Computed values

## ordered Ga$_{0.5}$Al$_{0.5}$As in No. 31
r2SCAN results
volume: 22.8 Å³ per atom

## ordered Mg$_{0.5}$Cd$_{0.5}$Se in No. 122
MACE-MPA-0 (machine-learned potential) results
volume: 28.6 Å³ per atom

## NbNiSi in No. 216
PBE results
volume: 15.2 Å³ per atom

## Na$_{4}$HF$_{3}$ in No. 221
PW91 results
volume: 13.0 Å³ per atom

## Mg2In4SbAs in Cc
WC results
volume: 25.0 Å³ per atom

## Cd$_{4}$Se$_{2}$STe in No. 25
PET-OMat-S (machine-learned potential) results
volume: 30.4 Å³ per atom

## HfZr2TiO8 in P-42m
PBE results
volume: 11.0 Å³ per atom

## ordered Zr$_{0.5}$Ti$_{0.5}$O$_{2}$ in No. 13
PBE+U results
volume: 13.3 Å³ per atom

## L10 PdPt in P4/mmm
r2SCAN results
volume: 15.1 Å³ per atom

## SnSi$_{2}$GeO$_{8}$ in No. 47
PBE results
volume: 9.7 Å³ per atom

## ordered SnS$_{1.8}$Se$_{0.2}$ in No. 8
PBE+D3(BJ) results
volume: 22.8 Å³ per atom

## SrSnN$_{2}$ in No. 129
PBE results
volume: 17.2 Å³ per atom

## Ni$_{3}$Cu in No. 139
MEAM (force field) results
volume: 11.1 Å³ per atom

## Si6C4SnGe in P1
r2SCAN results
volume: 13.7 Å³ per atom

## ordered CdSe$_{0.5}$Te$_{0.5}$ in No. 156
r2SCAN results
volume: 32.0 Å³ per atom

## alpha-cristobalite SiO$_{2}$
Tersoff (force field) results
volume: 15.3 Å³ per atom
experimental value: volume 14.35 Å³/atom (diffraction)

## ZrGe in No. 194
MACE-MPA-0 (machine-learned potential) results
remark: doubtful: it relaxed to a cell whose proportions differ from the given one's by over 8%
volume: 20.5 Å³ per atom

## ordered Hf$_{0.5}$Ti$_{0.5}$Si in No. 26
SevenNet-l3i5 (machine-learned potential) results
volume: 16.2 Å³ per atom

## rutile VO$_{2}$ in No. 136
PET-MAD-S 1.6 (machine-learned potential) results
volume: 9.6 Å³ per atom
experimental value: volume 9.77 Å³/atom (diffraction)

## α-cristobalite-like CO$_{2}$ in No. 92
PBE results
volume: 7.8 Å³ per atom
experimental value: CO2 (Pa-3): volume 14.82 Å³/atom (150 K, diffraction)

## MnNiCl2I2 in Cm
rev-vdW-DF2 results
volume: 25.7 Å³ per atom

## PtNi$_{5}$ in No. 65
SevenNet-l3i5 (machine-learned potential) results
volume: 11.7 Å³ per atom

## Gd2Bi4O8ICl in I4/mmm
MACE-MPA-0 (machine-learned potential) results
volume: 18.5 Å³ per atom

## GaAlO3 in R3m
SevenNet-0+D3(BJ) (machine-learned potential) results
remark: doubtful: it relaxed to a cell whose proportions differ from the given one's by over 8%
volume: 9.8 Å³ per atom

## BaSrTi2Te6 in P-6m2
PBE results
volume: 31.8 Å³ per atom

## ordered In$_{0.25}$Ga$_{0.25}$Al$_{0.5}$N in Pm
PBEsol results
volume: 11.8 Å³ per atom

## 4H-GaSe
PBE+D4 results
volume: 24.1 Å³ per atom
experimental value: volume 24.41 Å³/atom (diffraction)

## Ni$_{2}$Cu$_{5}$ in No. 12
vdW-DF-C09 results
volume: 11.0 Å³ per atom

## ordered SnSe$_{0.75}$S$_{1.25}$ in No. 8
MACE-MPA-0+D3(BJ) (machine-learned potential) results
volume: 23.4 Å³ per atom

## ZnSiN$_{2}$ in No. 166
PBE results
volume: 8.8 Å³ per atom

## ordered CdS$_{0.5}$Te$_{0.5}$ in No. 156
Stillinger-Weber (force field) results
volume: 29.1 Å³ per atom

## CuAl2-type Fe$_{2}$B
MACE-MPA-0 (machine-learned potential) results
volume: 9.0 Å³ per atom
experimental value: volume 9.24 Å³/atom (diffraction)